{"compound": "SnSi₂", "space_group": "Imma, No. 74", "system": "2 GPa", "method": "PBEsol", "cell volume per atom [Å^3/atom]": 23.4}
{"compound": "Re₅V₃", "space_group": "P4/mmm, No. 123", "method": "PBEsol", "C33 [GPa]": 526.0, "C44 [GPa]": 152.1, "Poisson's ratio (Voigt–Reuss–Hill average)": 0.299, "polycrystalline longitudinal elastic wave velocity vl [km/s]": 5.696, "polycrystalline transverse sound velocity [km/s]": 3.049, "ΘD (elastic) [K]": 422.2}
{"compound": "BeZn3O4", "space_group": "I-42m", "system": "at 2.5 GPa", "method": "TASK", "theoretical E_gap [eV]": 3.00}
{"compound": "VRb₂Cl₃F", "space_group": "Immm, No. 71", "method": "HSE06", "remark": "not the ground state", "theoretical E_gap [eV]": 3.23}
{"compound": "rock-salt indium(III) antimonide", "space_group": "Fm3̄m, No. 225", "method": "SCAN+rVV10", "cell volume per atom [Å^3/atom]": 27.5, "observed": "InSb (F-43m): volume = 33.85 Å³/atom (diffraction)"}
{"compound": "Pb4CdSTe4", "space_group": "R3m", "method": "PET-OMat-S (machine-learned potential)", "formation enthalpy [eV per atom]": -0.40}
{"compound": "ordered Sc₀.₅In₀.₅N", "space_group": "I4₁/amd, No. 141", "method": "MGGAC", "CBM effective mass [mₑ]": 0.23}
{"compound": "NiTiSi₂", "space_group": "P4/nmm, No. 129", "method": "HSE06", "formation enthalpy [eV per atom]": -0.60}